Calculated properties

| Compound | Space group | Case | lab value | Theory | Remark | Result |
|---|---|---|---|---|---|---|
| Ca2Fe2O5 | Ima2 | - | Ca2Fe2O5 (Pnma): formation enthalpy -511.3 kcal/mol (298 K) | r2SCAN+rVV10 | - | E$_{form}$ -2.47 eV atom⁻¹ |
| orthorhombic KNa$_{2}$AuO$_{2}$ | No. 58 | - | - | r2SCAN | - | ρ$_{calc}$ 4.86 g/cm^3; energy relative to competing phases -22 meV/atom; atomization energy per atom 3.23 eV atom⁻¹ |
| SrHgSi | C2/m | - | - | r2SCAN | - | volume per atom 25.8 A^3/atom |
| orthorhombic W$_{2}$CoB | No. 63 | - | - | r2SCAN | - | theoretical band gap 0.00 eV |
| monoclinic CsAl$_{2}$F$_{7}$ | No. 13 | - | - | r2SCAN+rVV10 | - | ρ$_{calc}$ 4.00 g/cm^3; energy relative to competing phases 13 meV/atom; atomization energy per atom 5.22 eV atom⁻¹ |
| monoclinic Sr$_{2}$CrMoO$_{6}$ | No. 12 | - | - | r2SCAN+U | - | maximum local magnetic moment 2.31 μB; net magnetization 0.00 T; energy of the lowest non-ferromagnetic order relative to the ferromagnetic state -20 meV per magnetic atom |
| orthorhombic Hf$_{3}$Fe$_{4}$Ge$_{4}$ | No. 71 | - | - | LDA | the magnetic order is undecided | maximum local magnetic moment 0.53 μB; net magnetization 0.00 T; Fermi-level spin polarization magnitude 0.0 %; energy of the lowest non-ferromagnetic order relative to the ferromagnetic state -1 meV per magnetic atom |
| rhombohedral CuAl$_{3}$O$_{6}$ | No. 146 | - | - | PBE | - | shear modulus μ 125 GPa; Young's modulus (Y) 314 GPa |
| ZrFe6Ge6 | P6/mmm | double counting: fixed, kelvin: 600 | - | PBEsol+DMFT at 600 K with a fixed double counting, paramagnetic | - | energy gap from paramagnetic DMFT 0.0 eV; DMFT quasiparticle mass enhancement m*/m$_{b}$ 2.8; Sommerfeld parameter γ per f.u. in dynamical mean-field theory (DMFT) 226.3 mJ/(mol K²); largest dynamically screened local magnetic moment along a single axis in the paramagnetic phase (DMFT) 1.2 μB; largest equal-time local moment along one axis in DMFT 2.04 μB |
| HgCdO2 | Cm | - | - | HSE06 | - | net magnetic moment μ 0.00 μ_B/atom |
| rhombohedral TlMnO$_{3}$ | No. 148 | - | - | r2SCAN+U | - | net magnetic moment μ 0.80 μ_B/atom |
| TlHg3O2F3 | Pc | - | - | r2SCAN+rVV10 | - | volume per atom 16.2 A^3/atom |
| monoclinic KMnFe$_{4}$O$_{8}$ | No. 12 | - | - | r2SCAN+U | - | E$_{form}$ -1.74 eV atom⁻¹ |
| o-LuFeO$_{3}$ | - | neutral vacancy on the O sublattice (V$_{\mathrm{O}}$) | - | r2SCAN | - | vacancy formation energy of the most electronegative element 5.01 eV; net magnetic moment of the vacancy supercell relative to the pristine supercell 0.00 μB |
| orthorhombic Th$_{2}$MnAl$_{4}$ | No. 63 | - | - | r2SCAN | - | ρ$_{calc}$ 6.69 g/cm^3; energy relative to competing phases 28 meV/atom; atomization energy per atom 4.63 eV atom⁻¹; electronic DOS g(E$_{F}$) 0.21 per eV per atom |
| cubic Mn$_{3}$NiC | No. 221 | - | - | r2SCAN | - | net magnetic moment μ 0.00 μ_B/atom |
| chalcopyrite zinc germanium phosphide | - | - | band gap 2.2 eV (chalcopyrite, 298 K) | HSEsol | - | theoretical band gap 1.80 eV |
| monoclinic BeHF | No. 14 | start: r²SCAN | - | GW (G₀W₀@r2SCAN) | - | theoretical band gap 9.57 eV |
| gamma-manganese oxyhydroxide | - | - | density 4.33 g/cm³ (manganite, from specific gravity) | r2SCAN | - | ρ$_{calc}$ 4.32 g/cm^3; energy relative to competing phases -21 meV/atom; atomization energy per atom 4.52 eV atom⁻¹ |
| orthorhombic CrMnSb$_{2}$ | No. 51 | - | - | PBE | - | maximum local magnetic moment 3.18 μB; net magnetization 0.48 T; Fermi-level spin polarization magnitude 11 %; energy of the lowest non-ferromagnetic order relative to the ferromagnetic state -7 meV per magnetic atom |
| cubic ZrVF$_{6}$ | No. 225 | - | - | PBE+U, of the electrons alone | - | refr. index 1.553; linear birefringence 0.000 |
| cubic MgCl$_{2}$ (magnesium chloride) | No. 205 | - | MgCl2 (R-3m): band gap 9.2 eV | HSE06 | - | theoretical direct gap E$_{g}$^dir 5.69 eV |
| Ca3Mn2ZnP4 | P3m1 | - | - | HSE06 | - | theoretical direct gap E$_{g}$^dir 0.81 eV |
| tetragonal FeO (iron(II) oxide) | No. 119 | - | FeO (Fm-3m): ordered moment 4.03 μB (for Fe, for the composition Fe₀.₉₉O, at 8 K, by neutron diffraction, on a powder) | r2SCAN+U | - | maximum local magnetic moment 3.27 μB; net magnetization 0.00 T; energy of the lowest non-ferromagnetic order relative to the ferromagnetic state -151 meV per magnetic atom |
| monoclinic ReOCl$_{3}$ (rhenium oxytrichloride) | No. 10 | - | - | r2SCAN | - | ρ$_{calc}$ 4.58 g/cm^3; energy relative to competing phases 124 meV/atom; atomization energy per atom 3.82 eV atom⁻¹ |
| trigonal Mg$_{4}$O$_{3}$F$_{2}$ | No. 164 | - | - | vdW-DF3-opt2 | - | E$_{form}$ -3.14 eV atom⁻¹ |
| monoclinic Ca$_{3}$IrO$_{6}$ | No. 14 | - | - | r2SCAN | - | maximum local magnetic moment 1.17 μB; net magnetization 0.00 T; energy of the lowest non-ferromagnetic order relative to the ferromagnetic state -35 meV per magnetic atom |
| ilmenite CoMnO$_{3}$ | - | - | - | r2SCAN+U | - | volume per atom 9.7 A^3/atom |
| In2ZrBr6 | I4/m | - | - | r2SCAN+rVV10 | - | net magnetic moment μ 0.00 μ_B/atom |
| orthorhombic NaPd$_{3}$H$_{6}$ | No. 65 | - | - | r2SCAN | - | E$_{form}$ -0.13 eV atom⁻¹ |
| rhombohedral bismuth ferrite | No. 161 | - | BiFeO3 (perovskite): saturation moment per atom 0.01 μB (in a saturating field, 5 K, weak ferromagnetism of canted antiferromagnet, epitaxial film, SQUID magnetometry) | r2SCAN+U+rVV10 | - | net magnetic moment μ 0.00 μ_B/atom |
| hexagonal LaHSe | No. 194 | - | - | HSEsol | - | theoretical band gap 2.78 eV |